Computed values

When Mg (P63/mmc) at ambient pressure is measured, the volume is 23.24 Å³/atom (diffraction). PBE gives hcp elemental magnesium [No. 194] (under 1.5 GPa pressure) a mean atomic volume of 22.1 Å3/atom.
rev-vdW-DF2 gives NaAgB2C2 [P-3m1] a mean atomic volume of 9.8 Å3/atom.
PBEsol predicts that SiGe [No. 119] (-0.8% biaxial strain parallel to (001)) has a mean atomic volume of 21.1 Å3/atom.
In experiments on unstrained HfN (Fm-3m), the volume is 11.53 Å³/atom (diffraction). optB88-vdW predicts that rock-salt HfN [Fm-3m] (+1.2% biaxial strain in the (001) plane) has a mean atomic volume of 11.7 Å3/atom.
In experiments on PbTiO3 (P4mm), the volume is 12.63 Å³/atom (diffraction). optB88-vdW+U predicts that cubic perovskite lead(II) titanate (relaxed from Pmmm) has a mean atomic volume of 12.6 Å3/atom.
PBE+D3(BJ) gives W3ReS4Se4 [No. 156] (under 4 GPa pressure) a mean atomic volume of 17.3 Å3/atom.
Experiment gives unstrained LaAlO3 (Pm-3m) a volume of 11.11 Å³/atom (diffraction). PET-OMat-S (machine-learned potential) predicts that LaAlO3 (lanthanum aluminium oxide) [No. 74] (-2% biaxial strain parallel to (001)) has a mean atomic volume of 10.8 Å3/atom.
Experiment gives Mn3Si (Fm-3m) a volume of 11.71 Å³/atom (diffraction). PET-OMat-S (machine-learned potential) predicts that Mn3Si [Fm-3m] has a mean atomic volume of 11.1 Å3/atom.
PBEsol gives BaCaAsI [No. 25] a mean atomic volume of 46.2 Å3/atom.
PET-OMAD-S (machine-learned potential) predicts that Y2ScInN4 [No. 8] (+1% biaxial strain parallel to (001)) has a mean atomic volume of 13.3 Å3/atom.
PBE predicts that chalcopyrite MgSnAs2 has a mean atomic volume of 28.6 Å3/atom.
r2SCAN predicts that Au3Cu5Sb8 [P-3m1] has a mean atomic volume of 20.9 Å3/atom.